DFT results

In₂HgTe₄ in I4̄2m; vdW-DF-cx; volume 34.5 Å³/atom; vs measured: In2HgTe4 (I-4): volume = 33.81 Å³/atom (diffraction)
rock-salt magnesium sulphide; PBEsol, at 300 K with vibrations, on the crystal relaxed again in that; volume 17.7 Å³/atom; vs measured: volume = 17.61 Å³/atom (diffraction)
FeBiBa₂S₅ in Pnma; RPBE; volume 29.1 Å³/atom; vs measured: volume = 26.52 Å³/atom (293 K, diffraction)
CaFe4Sb12 in Im-3; vdW-DF2; volume 25.9 Å³/atom
zirconium trisulphide in P2₁/m; BLYP (remark: it relaxed far from the starting structure); volume 35.5 Å³/atom
Cu2ZnGeSe4 in I-4; optB86b-vdW; volume 22.1 Å³/atom; vs measured: Cu2ZnGeSe4 (I-42m): volume = 21.73 Å³/atom (diffraction)
C15 Fe₂Gd in Fd3̄m; rev-vdW-DF2; volume 15.7 Å³/atom
europium in Im3̄m; LAK; volume 44.9 Å³/atom
K2O2 in Cmce; vdW-DF3-opt2; volume 18.6 Å³/atom; vs measured: volume = 19.10 Å³/atom (diffraction)
Mn₇SiO₁₂ in I4₁/acd; r2SCAN+U; volume 10.5 Å³/atom; vs measured: volume = 10.38 Å³/atom (diffraction)
GGG garnet; revPBE; volume 12.5 Å³/atom; vs measured: volume = 11.87 Å³/atom (diffraction)
Ca₂Mg₅Si₈O₂₄H₂ in C2/m; HSEsol; volume 10.9 Å³/atom; vs measured: volume = 11.04 Å³/atom (diffraction)